Simulation summary

Compound & Symmetry & System & Functional & Remark & Calculated band-gap energy [eV] & expt. \\
\hline
rock-salt TaC & Fm-3m & (001) surface, 13.3 Å film & DFT-PBE & - & 0.00 & - \\
ordered Hf₀.₅Zr₀.₅O₂ & I4̄m2, No. 119 & (100) facet, 8.0 Å thin film & HSE06@PBE & - & 5.86 & - \\
Be & P63/mmc & (11-20) surface, 10.2 Å film & DFT-PBE & - & 0.00 & bulk Be (P63/mmc): band gap 0 eV (a metal, no gap) \\
NiGe & Pmmn & (010) surface, 6.7 Å film & DFT-r2SCAN & - & 0.00 & - \\
GaAlSbAs & R3m, No. 160 & (112̄0) facet, 6.3 Å thin film & HSEsol & - & 0.67 & - \\
Cu₃NbSe₂S₂ & Cmm2, No. 35 & - & r2SCAN+D3(BJ)-ATM & - & 1.61 & - \\
K₃NaTeSeO₆ & P3, No. 143 & - & DFT (LDA) & - & 3.83 & - \\
SrFe₂As₂ & I4/mmm, No. 139 & - & DFT-r2SCAN & doubtful & 0.00 & - \\
InS & P6₃/mmc, No. 194 & two-dimensional structure, 3-layer-thick film & DFT-r2SCAN & - & 1.65 & bulk InS (Pnnm): band gap 1.9 eV (single crystal, 300 K, optical measurements) \\
orthorhombic PdGe & - & (001) facet, 12.7 Å thin film & DFT (LDA) & - & 0.00 & - \\
β-Ga₂O₃ & C2/m, No. 12 & - & HSE06@PBE & - & 4.29 & band gap 4.8 eV (approximate) \\
CuInF₄ & C2/m, No. 12 & (100) facet, 6.9 Å thin film & PBE+U+D3(BJ) & - & 0.00 & - \\
3C-SiC & F-43m & - & DFT-PBE & - & 1.36 & band gap 2.36 eV (3C, 298 K) \\
half-Heusler HfNiSn & F-43m & (110) surface, 8.6 Å film & PW91 & - & 0.00 & HfNiSn (F-43m): band gap 0.49 eV (roughly, above 200 K, from the activation of conduction, on a single crystal) \\
LaLuAl₂O₆ & I4̄2m, No. 121 & - & HSE06@PBE & - & 5.58 & - \\
SnSi₁₁ & C2, No. 5 & - & DFT-PBE & - & 0.51 & - \\
diamond-cubic Ge & - & (001) facet, 8.5 Å thick hydrogen-passivated film & PBE0@PBE & - & 2.71 & - \\
rocksalt CaTe & - & (001) facet, 9.4 Å thin film & DFT-HSE06 & - & 2.61 & bulk CaTe (Fm-3m): optical gap 4.1 eV \\
Sb₂Se₂Te & R3̄m, No. 166 & two-dimensional structure, 3-layer-thick film & HSE03 & - & 0.52 & - \\
Cs₂TlInI₄ & P2/m, No. 10 & - & HSE06@PBE & - & 3.14 & - \\
B1 LaAs & - & (001) facet, 9.3 Å thin film & PW91+SOC & doubtful: the gap is so narrow that the bands may be crossed or inverted & 0.13 & - \\
ZnO & P4₂/mnm, No. 136 & - & PBEsol+D3 & - & 0.64 & ZnO (P63mc): band gap 3.2 eV (bulk) \\
Sc₃GaIn₂N₆ & Pm, No. 6 & - & DFT-HSE06 & - & 2.67 & - \\
ScVB₂ & Pmn2₁, No. 31 & (100) facet, 7.6 Å thin film & DFT-PBEsol & - & 0.00 & - \\
Ta2O5 & Cmmm & - & optB88-vdW & - & 2.18 & Ta2O5 (phase not stated): band gap 4.0 eV (n-type) \\
TiSnSe₄ & P2/m, No. 10 & two-dimensional structure, 4-layer-thick film & rVV10 & - & 0.00 & - \\
monoclinic GaTe & - & two-dimensional structure, 1L & HSE06@PBE & - & 1.77 & GaTe (C2/m): band gap 1.67 eV (nanostructure, 4 layers, room-temperature photoluminescence peak) \\
WMo₂C₃ & P6̄m2, No. 187 & (112̄0) facet, 7.2 Å thin film & DFT (LDA) & - & 0.00 & - \\
Ba4HfO6 & R-3c & - & HSE06@PBE & - & 4.65 & - \\
NaTaO₃ & R3c, No. 161 & - & HSE06@PBE & - & 4.81 & NaTaO3 (perovskite): band gap 4.0 eV (approximate value) \\
1T-SnSe2 & P-3m1 & sheet, 2 layers & HSE06@PBE & - & 1.23 & bulk SnSe2 (CdI2 type (C6), P-3m1): band gap 1.0 eV (indirect) \\
HfTiAs₂Br₂ & Pm, No. 6 & two-dimensional structure, 2-layer-thick film & HSEsol & - & 1.04 & - \\